| Formula | Symmetry | System | Method | Remark | Result | observed |
|---|---|---|---|---|---|---|
| BaSrCa4P4 | #12 | - | DFT-r2SCAN | - | Θ$_{D}$ (elastic) 314.4 K | - |
| HfSe$_{3}$ | P2$_{1}$/m | sheet, 2 ML | rVV10 | - | IP 5.40 eV | - |
| PbBaF$_{6}$ (11-20) surface | R-3 | 7.4 Å thick | DFT-HSE06 | - | IP 10.98 eV | - |
| InScTe$_{3}$ | Cmc2$_{1}$ | sheet, 2 ML | DFT-r2SCAN | - | IP 5.41 eV | - |
| Pb$_{2}$Mg$_{2}$Se$_{3}$Te (010) surface | P1 | 4.2 Å thick | DFT-HSE06 | - | calculated minimum direct band gap 2.856 eV | - |
| Y$_{2}$Cs$_{2}$S$_{3}$Te | P3m1 | - | PET-OMAD-S (machine-learned potential) | - | frequency of the lowest Γ-point optical mode (negative values denote imaginary frequencies) 38.39 cm^-1 | - |
| AlNiLa | P2$_{1}$/c | point defect Sn$_{\mathrm{Al}}$, 1-in-8 replacement | DFT-r2SCAN | - | ΔE$_{sub}$ -0.39 eV | - |
| AlZnSiN$_{3}$ | P1 | point defect Pb$_{\mathrm{Al}}$, 1-in-6 replacement | DFT-r2SCAN | - | ΔE$_{sub}$ 7.20 eV | - |
| InHf$_{2}$C (11-20) surface | R3m | 4.9 Å thick | HSE12s | - | electron work function 3.61 eV | - |
| MnCu2O5 | C2/m | neutral Mn-on-Cu antisite (4-fold site), 32-atom cell | DFT-PBEsol | - | electronic density of states near the Fermi level (within about 0.4 eV) 0.515 states/eV per atom; spin polarization around the Fermi energy 21.58 %; total magnetization of the cell 3.264 μ_B; highest spin moment of any atom 2.525 μ_B | - |
| D019 Ir$_{3}$W | P6$_{3}$/mmc | point defect Ti$_{\mathrm{Ir}}$, 1-in-18 replacement | r2SCAN+D3(BJ)-ATM | - | ΔE$_{sub}$ -0.54 eV | - |
| Ge$_{2}$Bi$_{2}$Se$_{5}$ | Cm | - | PET-OMAD-S (machine-learned potential) | without LO-TO splitting | highest phonon wavenumber at q = 0 (without LO–TO splitting) 182 cm^-1 | - |
| Y4FeZn3 | P4/mmm | Ga substituting for Zn (14-fold site), 1 in 12 | DFT-r2SCAN | - | electronic density of states near the Fermi level (within about 0.4 eV) 0.818 states/eV per atom; spin polarization around the Fermi energy -18.43 %; highest spin moment of any atom 2.759 μ_B | - |
| USi$_{3}$ | Pm-3m | - | PBEsol+U | - | electronic density of states near the Fermi level (within about 0.4 eV) 0.822 states/eV per atom | - |
| L10 PtV (110) surface | - | 13.2 Å thick | r2SCAN+SOC | - | electronic density of states near the Fermi level (within about 0.2 eV) 0.893 states/eV per atom | - |
| La3Pt9AlB2 | P-3m1 | Sr substituting for La (6-fold site), 1 in 6 | BEEF-vdW | doubtful: it includes the strain energy of another functional's geometry | ΔE$_{sub}$ 0.73 eV | - |
| CdKRbCsF$_{5}$ | Imm2 | - | DFT-r2SCAN | - | average electron effective mass 0.52 m₀ | - |
| Au$_{2}$Sc$_{2}$Mg (100) surface | P4/mbm | 7.6 Å thick | BLYP | doubtful: it includes the strain energy of another functional's geometry | surface energy per unit area 1.28 J/m2 | - |
| CdCaI$_{4}$ | C2/m | - | vdW-DF3-opt2 | - | calculated largest E$_{g}$ near the Fermi energy 2.168 eV; calculated E$_{gap}$ (HOMO-LUMO) 2.168 eV | - |
| Al$_{2}$Ga$_{2}$RhRu$_{3}$Ta$_{4}$ | Imm2 | - | HISS | doubtful: the cell and its end members may not have kept one structure | mixing energy relative to Ta$_{2}$Rh$_{2}$GaAl and Ta$_{2}$Ru$_{2}$GaAl in the P-6m2 structure -15.39 meV/atom | - |
| Mg2PdZn5 | I4/mmm | Mn substituting for Mg, 1 in 8 | r2SCAN+rVV10 | - | electronic density of states near the Fermi level (within about 0.4 eV) 0.305 states/eV per atom; spin polarization around the Fermi energy -11.49 %; highest spin moment of any atom 3.825 μ_B | - |
| Na4MgGe2Se6 | C2 | Ca substituting for Na (site 4 of 4), 1 in 8 | MS-PBEl | doubtful: it includes the strain energy of another functional's geometry | ΔE$_{sub}$ -0.68 eV | - |
| HfSSe | Cm | sheet, layer number N = 1 | HISS+SOC | - | calculated minimum direct band gap 1.861 eV | - |
| Sn$_{3}$RhLa (100) surface | I4mm | 4.7 Å thick | HISS+SOC | - | calculated energy gap 0.00 eV | - |
| Y6AsSe5 | C2/m | Cl substituting for Se (site 2 of 3), 1 in 15 | PET-MAD-S 1.6 (machine-learned potential) | - | ΔE$_{sub}$ 1.16 eV | - |
| CuC$_{3}$NH$_{4}$I | P-1 | - | HISS | - | calculated energy gap 2.49 eV | - |
| Ga$_{4}$Rh$_{2}$IrSr (10-10) surface | R-3m | 6.1 Å thick | DFT-r2SCAN | - | electron work function 3.85 eV | - |
| Ni$_{2}$PdSc$_{3}$ | P4/mmm | - | PET-OMat-S (machine-learned potential) | - | polycrystalline shear modulus in the Voigt-Reuss-Hill approximation 36.45 GPa; Young's modulus (Voigt–Reuss–Hill average) 98.02 GPa; c$_{11}$ 140.1 GPa; c$_{12}$ 81.28 GPa; c$_{13}$ 90.48 GPa; c$_{33}$ 141.5 GPa | - |
| Al$_{5}$InSb$_{6}$ | Pm | neutral point defect Al$_{\mathrm{i}}$, calculated in a cell of 24 atoms | DFT-PBEsol | - | maximum host-atom displacement 0.321 angstrom | - |
| GaY$_{2}$Te (001) surface | Cmcm | 4.1 Å thick | PET-OMat-S (machine-learned potential) | - | surface energy per unit area 0.89 J/m2 | - |
| TiSr$_{2}$O$_{3}$F$_{2}$ (100) surface | P4/nmm | 5.6 Å thick | HSE12s | - | calculated energy gap 4.84 eV | bulk TiSr2O3F2 (P4/nmm): band gap 3.36 eV (powder, 295 K, diffuse reflectance) |
| PoHgSe$_{2}$ | C2/m | - | rVV10 | - | K$_{0}$ 32 GPa | - |